DFT results

nickel phosphorus trisulfide (C2/m), -1% [100] uniaxial strain / PBE+D3(BJ) / largest on-site spin moment: 1.074 μ_B / strain energy: 0.840 meV per atom / uniaxial normal stress (compression negative): -1.424 GPa; vs measured: unstrained NiPS3 (C2/m): ordered moment = 1.05 μB (for Ni, by neutron diffraction)
potassium manganese fluoride (Imma) / PBE+U / largest on-site spin moment: 4.660 μ_B; vs measured: KMnF3 (Pnma): ordered moment = 4.8 μB (for Mn, give or take 0.2, at 10 K, by neutron diffraction, on a powder)
AuFe<sub>3</sub>C<sub>2</sub> (P6/mmm) / GGA-PBE / largest on-site spin moment: 1.540 μ_B
lithium manganese(III) oxide (Fddd) / r²SCAN / largest on-site spin moment: 3.670 μ_B; vs measured: LiMnO2 (Pmmn): ordered moment = 3.69 μB (for Mn, 11 K, neutron powder diffraction)
Fe<sub>3</sub>TlO<sub>6</sub> (P2/c) / r²SCAN / largest on-site spin moment: 4.060 μ_B
Bi<sub>3</sub>FeHf<sub>5</sub> (P6<sub>3</sub>/mcm) / GGA-PBE / largest on-site spin moment: 0.000 μ_B
Ag2CoF5 (C2/c) / PBE+U / largest on-site spin moment: 3.190 μ_B
BiVBr6, sheet, +3% uniaxial strain along a shortest lattice vector, other dimensions held / HSE / largest on-site spin moment: 1.926 μ_B